We ran PBEsol on tetragonal CsGeI₂Br [P4/mmm] and found that its bulk modulus is 23 GPa.

When trigonal TiO₂ [P3₂21] is calculated with rigid-ion Morse (force field), the bulk modulus is 84 GPa. Measurements on TiO2 (rutile, P42/mnm) find a bulk modulus of 206 GPa.

When PbHgF3 [R3c] is calculated with PET-MAD-S 1.6 (machine-learned potential), the bulk modulus is 45 GPa.

We ran PET-OMAD-S (machine-learned potential) on InB5N3As3 [Cm] and found that its bulk modulus is 135 GPa.

We ran MACE-MPA-0 (machine-learned potential) on rhombohedral ScBiTi₂O₆ [R3] and found that its bulk modulus is 156 GPa.

When Co6Ag [P-3m1] is calculated with EAM (force field), the bulk modulus is 163 GPa.

When Ir is calculated with PW91, the bulk modulus is 344 GPa. Measurements on Ir (Fm-3m) find a bulk modulus of 355 GPa (fcc, 300 K).

We ran r2SCAN on AlSb (constrained to the GaSb lattice) and found that its bulk modulus is 62 GPa. In the lab, unstrained AlSb (F-43m) shows a bulk modulus of 58.1 GPa.

We ran CHGNet 0.3.0 (machine-learned potential) on WHf2SiO8 [P2] and found that its bulk modulus is 196 GPa.

We ran r2SCAN on YIn3N4 [Pm-3m] and found that its bulk modulus is 175 GPa.

When trigonal SrSi₂ [P3̄m1] is calculated with PET-OMAD-S (machine-learned potential), the bulk modulus is 55 GPa. As measured, SrSi2 (SrSi2 type, P4332) has a bulk modulus of 50.3 GPa.

When tetragonal TiRh₂Al [P4/mmm] is calculated with MACE-MPA-0 (machine-learned potential) (remark: doubtful: the cell is unstable against strain in DFT), the bulk modulus is 192 GPa.

We ran PET-MAD-S 1.6+D3(BJ) (machine-learned potential) on InN and found that its bulk modulus is 143 GPa. Experiment gives it a bulk modulus of 125.5 GPa (wurtzite, fitted with unusually high pressure derivative 12.7, angle-dispersive X-ray diffraction).

When cubic Ag₃Hg [Pm3̄m] is calculated with PBE, the bulk modulus is 83 GPa.

We ran MACE-MPA-0 (machine-learned potential) on Mn2Fe3 [C2/m] and found that its bulk modulus is 103 GPa. Experimentally, Mn2Fe3 (alloy, Fm-3m) has a bulk modulus of 123 GPa (293 K, ultrasonic pulse-echo overlap).

When cubic Al₃Ag [Pm3̄m] (constrained to the Pt₃Ag lattice) is calculated with EAM (force field), the bulk modulus is 119 GPa.

We ran PET-OMat-S (machine-learned potential) on Rb4HCl3 [I4/mmm] and found that its bulk modulus is 13 GPa.

When rock-salt LaS [Fm-3m] is calculated with WC, the bulk modulus is 90 GPa. In experiments on it, the bulk modulus is 89 GPa.

We ran PET-OMat-S+D3(BJ) (machine-learned potential) on tetragonal Sc₂GaAlN₄ [P4/mmm] and found that its bulk modulus is 209 GPa.

When cubic RbCdCl3 [Pm-3m] (on the lattice of CsCdCl3) is calculated with PW91, the bulk modulus is 27 GPa.

When CsCl-type PdLi [Pm3̄m] is calculated with MACE-MPA-0 (machine-learned potential), the bulk modulus is 61 GPa.

When zinc-blende GaN [F-43m] is calculated with GFN1-xTB (tight binding), the bulk modulus is 97 GPa. As measured, GaN (hexagonal, P63mc) has a bulk modulus of 210 GPa (Voigt average of measured single-crystal stiffnesses).

When orthorhombic Ba₂SrTi₃O₉ [Pmm2] is calculated with rigid-ion Morse (force field) (remark: doubtful), the bulk modulus is 164 GPa.

When tetragonal KNa₂BN₂ [I4/mmm] is calculated with PET-OMat-S (machine-learned potential), the bulk modulus is 43 GPa.

When TaHf2C3 [Immm] is calculated with PET-MAD-S 1.6 (machine-learned potential), the bulk modulus is 235 GPa.

We ran PBEsol on monoclinic Mg₄GeSnO₈ [P2/m] and found that its bulk modulus is 143 GPa.

When cubic ordered Zn₀.₂₅Cd₀.₇₅Se [P4̄3m] is calculated with MACE-MPA-0 (machine-learned potential), the bulk modulus is 43 GPa.

When wurtzite ZnS [P63mc] (started as wurtzite) is calculated with SevenNet-l3i5+D3(BJ) (machine-learned potential), the bulk modulus is 75 GPa. In experiments on it, the bulk modulus is 76 GPa (single crystal).

When rock-salt ScSe is calculated with PET-OMat-S (machine-learned potential), the bulk modulus is 81 GPa.

We ran PET-OMAD-S+D3(BJ) (machine-learned potential) on rhombohedral ordered In₀.₈Al₀.₂As [R3m] and found that its bulk modulus is 62 GPa.

When trigonal Ag₂O [P3̄m1] (constrained to the Ag₂F lattice) is calculated with revPBE+D3(BJ), the bulk modulus is 73 GPa.

When trigonal Ga₄TeSeS₂ [P3m1] is calculated with PET-OMat-S+D3(BJ) (machine-learned potential), the bulk modulus is 31 GPa.